IS4Ti2Y (No. 123), -3% biaxial strain in the (001) plane; PET-OMAD-S (machine-learned potential); volume: 23.6 Å³ per atom
MnP-type AsMo (No. 62), -1% biaxial strain in the (001) plane; CHGNet 0.3.0 (machine-learned potential); volume: 16.5 Å³ per atom
Cu2HgGeS3Se (Cm); HSE06; volume: 21.0 Å³ per atom
Ag2S4SiZn (No. 82); HSE06; volume: 21.0 Å³ per atom
RbRhS2 (No. 160); BEEF-vdW; volume: 22.0 Å³ per atom
Hf2IrO8Ti (No. 12); r2SCAN; volume: 11.6 Å³ per atom
AgCu2Rh (No. 25); PBEsol; volume: 13.3 Å³ per atom
Sn5Te6 (R-3m); rev-vdW-DF2; volume: 32.2 Å³ per atom
Ag2CdS3SiTe (No. 8), +1.6% biaxial strain in the (001) plane; HSE06; volume: 24.7 Å³ per atom
Au4In3La (No. 123); HSE06; volume: 23.7 Å³ per atom
PuSi (No. 225); r2SCAN (remark: not the ground state); volume: 24.9 Å³ per atom [observed: PuSi (Pnma): volume 21.85 Å³/atom (diffraction)]
tetragonal YOCl (P4/nmm); PBEsol; volume: 16.4 Å³ per atom [observed: volume 16.75 Å³/atom (diffraction)]
O3SnSr (No. 74), at 10 GPa; rigid-ion Morse (force field); volume: 12.6 Å³ per atom [observed: O3SnSr (Pnma) at ambient pressure: volume 13.13 Å³/atom (diffraction)]
ZnTiF6 (R-3); PET-MAD-S 1.6 (machine-learned potential); volume: 12.9 Å³ per atom
CoN2 (No. 58); CHGNet 0.3.0 (machine-learned potential); volume: 7.8 Å³ per atom
PtS6Ti2 (No. 12), at 6 GPa; MACE-MPA-0+D3(BJ) (machine-learned potential); volume: 17.0 Å³ per atom
CuRh4Sb3Sr2 (No. 115); SG4; volume: 20.4 Å³ per atom
Pb2SeSnTe2 (No. 71); PBEsol; volume: 31.1 Å³ per atom
C16H16N2S4 (No. 2); r²SCAN+D3(BJ); volume: 10.6 Å³ per atom
Ca2HfBiO6 (R3); SevenNet-l3i5 (machine-learned potential); volume: 14.3 Å³ per atom
Ga5In2PSb6 (No. 160), at 0.5 GPa; r2SCAN; volume: 29.1 Å³ per atom
BiMgSc (No. 129); LDA; volume: 24.3 Å³ per atom
Mn4NiTa5 (No. 123), +1% biaxial strain in the (001) plane; MACE-MPA-0 (machine-learned potential); volume: 14.5 Å³ per atom
O8Pb5Sn3 (No. 107); SevenNet-l3i5 (machine-learned potential); volume: 20.5 Å³ per atom